Simulation summary

monoclinic LaNb2O8Y in C2, -1.5% uniaxial strain along [010] by DFT-PBE → cell parameter a 7.334 Å, unit-cell edge length b 11.22 Å, lattice constant c 5.232 Å, volumetric mass density 5.624 g/cm³, nearest-neighbor distance averaged over all atoms 1.972 Å, shortest center-to-vertex distance in the La coordination polyhedron 2.464 Å
LN-type O3TiZn by DFT-PBEsol → cell parameter a 5.078 Å, lattice constant c 13.73 Å, volumetric mass density 5.239 g/cm³, nearest-neighbor distance averaged over all atoms 1.892 Å; vs observed: a = 5.095, c = 13.718 Å (powder X-ray diffraction); O3TiZn (R-3): density = 5.12 g/cm³ (298 K)
Si5C4Ge in R3m, at 5 GPa by DFT-PBEsol (remark: doubtful: the cell's symmetry or starting geometry may have kept it from a lower structure) → cell parameter a 3.011 Å, lattice constant c 45.55 Å, volumetric mass density 3.636 g/cm³, nearest-neighbor distance averaged over all atoms 1.916 Å, shortest center-to-vertex distance in the C coordination polyhedron 1.851 Å, maximum distance from C to its first-shell neighbors 1.880 Å
trigonal BiClCuSb in P3m1, at 2 GPa by PBE+D3(BJ) → cell parameter a 3.952 Å, lattice constant c 8.184 Å, volumetric mass density 6.448 g/cm³, nearest-neighbor distance averaged over all atoms 2.529 Å, shortest center-to-vertex distance in the Cl coordination polyhedron 2.355 Å, maximum distance from Cl to its first-shell neighbors 2.355 Å